Computed values

Compound, Space group, Functional, Result, experiment
K3SbBr6, R-3, r2SCAN+rVV10, quadrupole coupling eQV_zz of ¹²¹Sb 0.13 mm/s, -
TiPbF6, R-3, DFT-r2SCAN, net spin moment 0.00 μB per atom, -
Mg2RuC6N6, P-31m, DFT-r2SCAN, ion-clamped dielectric constant 3.27, -
BaGeSiF, P4/nmm, r2SCAN+rVV10, minimum plasma energy over polarizations 0.20 eV; planar-surface α_s 51 %; plasmonic quality factor −ε_1/ε_2 at 633 nm 0.00; reflectivity R(λ = 633 nm) 44 %, -
anticotunnite Cs2Se, -, DFT-r2SCAN, volume 44.8 Å³/atom, -
PtPbO3, Pnma, DFT-r2SCAN, net spin moment 0.00 μB per atom, -
GaNH2F2, Cmc2_1, r2SCAN+rVV10, volume 9.8 Å³/atom, -
NH4SnF3, Cm, DFT-r2SCAN, electronic contribution to the dielectric constant from r2SCAN 2.46, -
PdLi3H3, P4/nmm, DFT-r2SCAN, ρ(300 K) 15.2 uOhm cm, -
SrBO4Cl, Cm, G0W0@r2SCAN, "min. E_g^dir (G0W0, r2SCAN start) 6.64 eV; energy difference between the lowest direct and fundamental quasiparticle gaps (G₀W₀, r²SCAN starting point) 0.30 eV", -
MgKBO3, P2_13, DFT-r2SCAN, net spin moment 0.00 μB per atom, -
Al5C3N, P63mc, DFT-r2SCAN, volume 11.3 Å³/atom, volume 11.22 Å³/atom (diffraction)
MoHgO4, C2/c, DFT-HSE06, volume 14.2 Å³/atom, volume 13.58 Å³/atom (diffraction)
AgYBaSe3, Cmcm, r2SCAN+rVV10, net spin moment 0.00 μB per atom, -
Ti3LiN4, Cmmm, "PBEsol, Reuss's bound at 300 K", bulk modulus in the Reuss approximation at 300 K calculated with the PBEsol functional 231 GPa, -
NiSrGe2, Cmcm, DFT-r2SCAN, hyperbolic window width ΔE 0.00 eV; chroma √(a*² + b*²) 6; lightness L* 70; a* 5; b* value 3; minimum plasma energy over polarizations 3.32 eV, -